Simulation summary

In2GaAl3N6 (Cm), -0.75% biaxial strain in the (001) plane by DFT-PBE => electron effective mass m* 0.19 m₀
Co<sub>2</sub>FeAl (No. 65), Cmmm order with 50% unlike pairs by DFT-PBEsol => DOS spin polarization near E<sub>F</sub> -1.56 %, largest atomic spin magnetic moment 2.774 μB; vs expt.: CoFe0.5Al0.5 (Pm-3m): ordered moment 2.68 μB (film, 10 nm, for Fe, 300 K, XMCD sum rules)
RbKCrF5 (C2/m) by DFT (r2SCAN) => magnetic moment 0.0 μ_B/atom
Ag4LiF5 (R-3m) by SevenNet-0 (machine-learned potential) (remark: doubtful: it relaxed to a cell whose proportions differ from the given one's by over 8%) => mean atomic volume 14 A^3/atom
TmEu<sub>2</sub>Pt<sub>2</sub>Ga<sub>9</sub> (No. 71) by PBE+U => formation energy from the elements -0.6 eV atom⁻¹
Cd<sub>3</sub>MnO<sub>4</sub> (No. 221), -4.5% uniaxial strain along [001] by DFT-PBEsol => ρ<sub>calc</sub> 7.631 g/cm3, average nearest-neighbor distance 2.217 Å, shortest Cd nearest-neighbour distance 2.217 Å, first-shell Cd bond distance (max.) 2.366 Å, mean lateral strain ε<sub>lat</sub> 1.882 %
TaWO4 (P-6m2), -0.75% biaxial strain in the (0001) plane by r2SCAN+SOC => mean density of states in a window of roughly ±0.2 eV centred on E<sub>F</sub> 0.475 states/eV per atom
NbCrCSi (No. 160), at 6 GPa by DFT (LDA) => magnetic moment 0.0 μ_B/atom
ScAlN2 (C2/m) by r2SCAN+D3(BJ) => formation energy from the elements -1.8 eV atom⁻¹
CdZnSn<sub>2</sub>O<sub>6</sub> (No. 146), +2.4% shear strain between [0001] and [11-20] by DFT-PBE => strain energy E<sub>s</sub> 0.438 meV atom⁻¹, shearing stress (τ) 0.493 GPa
tungsten disulphide (WS<sub>2</sub>), nanosheet, +3% biaxial strain in its plane by GFN1-xTB (tight binding) => lowest zone-center optical phonon frequency (negative if imaginary) 295.8 cm^-1
Ni<sub>3</sub>Al<sub>4</sub> (No. 12), +0.5% uniaxial strain along [010] by MEAM (force field) (remark: doubtful: it relaxed to a cell whose proportions differ from the given one's by over 8%) => strain energy E<sub>s</sub> 0.131 meV atom⁻¹, uniaxial stress σ (positive in tension) 0.603 GPa
LiGaIr<sub>4</sub>O<sub>8</sub> (No. 216) by MACE-MPA-0 (machine-learned potential) => mean atomic volume 11 A^3/atom
EuIn<sub>2</sub>Si<sub>2</sub> (No. 99), +2.4% uniaxial strain along [001] by DFT-PBEsol => mean atomic volume 28 A^3/atom
Rb<sub>2</sub>Fe<sub>3</sub>HfF<sub>12</sub> (No. 12) by PBE+U => magnetic moment 0.2 μ_B/atom
Ce<sub>2</sub>TiO<sub>6</sub> (No. 164) by r2SCAN+rVV10 (remark: doubtful: it includes the strain energy of another functional's geometry) => formation energy from the elements -3.5 eV atom⁻¹
Al<sub>3</sub>P<sub>2</sub>As (No. 156) by DFT (r2SCAN) => elastic constant C<sub>13</sub> 42.68 GPa, elastic constant C<sub>33</sub> 170.8 GPa, elastic constant C<sub>44</sub> 43.49 GPa
wurtzite BeTe (P63mc) by DFT-PBE => mean atomic volume 23 A^3/atom
AgAlPt2F12 (P-1) by PET-MAD-S 1.6 (machine-learned potential) => mean atomic volume 13 A^3/atom
ZrNiSi<sub>2</sub> (No. 31), -1.5% uniaxial strain along [001] by DFT (LDA) => mean density of states in a window of roughly ±0.2 eV centred on E<sub>F</sub> 0.282 states/eV per atom
InGaS<sub>3</sub> (No. 8), +1.5% biaxial strain in the (010) plane by GW (G0W0@PBE) => calculated E<sub>g</sub> (direct) 1.924 eV; vs expt.: unstrained InGaS3 (P61): band gap 2.73 eV (imaging spectroscopic ellipsometry)
HfZrTi<sub>2</sub>O<sub>8</sub> (No. 12) by DFT (r2SCAN) => calculated VBM–CBM gap 2.5 eV
In<sub>3</sub>GaSe<sub>3</sub>S, nanosheet, -0.75% biaxial strain in its plane by DFT-PBEsol (remark: doubtful) => hole effective mass (harmonic mean over directions) 0.312 m₀
Al3B5N8 (Pmm2) by rev-vdW-DF2 => electron effective mass m* 0.68 m₀
KMnO2 (I-42d) by DFT (LDA) => magnetic moment 0.0 μ_B/atom
Ag<sub>2</sub>PbSnSe<sub>4</sub> (No. 82) by PET-OMat-S (machine-learned potential) => formation energy from the elements -0.3 eV atom⁻¹
SiGeO4 (Cmmm) by DFT-PBEsol => mean atomic volume 9 A^3/atom
NaCl-type barium sulphide by DFT (r2SCAN) => calculated VBM–CBM gap 2.5 eV; vs expt.: band gap 3.81 eV (NaCl type, single crystal, 2 K, indirect, X conduction band to Gamma valence band)
NiO (R-3m) by PBE+U => mean atomic volume 10 A^3/atom; vs expt.: NiO (Fm-3m): volume 9.12 Å³/atom (diffraction)
cerium metal (Ce) (No. 225), started as C2/m by DFT-PBEsol (remark: doubtful) => mean density of states in a window of roughly ±0.4 eV centred on E<sub>F</sub> 2.974 states/eV per atom
ZrHfO4 (P4/mmm) by MACE-MPA-0 (machine-learned potential) (remark: without LO-TO splitting) => ω<sub>max</sub>(Γ) 662 cm^-1
MoCoP (No. 62) by DFT-PBE => length of lattice vector a 5.804 Å, b 3.731 Å, length of lattice vector c 6.727 Å